First-principles data

Calculations on Rb₃AgBr₄ [Pm3̄m] with PET-OMAD-S (machine-learned potential) yield a θD^el of 146.3 K.
Calculations on CrB-type CaSi with r2SCAN yield a heat of formation of -0.61 eV per atom. In experiments on it, the formation enthalpy is -99.21 kJ/mol (powder, 298 K, Knudsen effusion mass spectrometry and microbalance).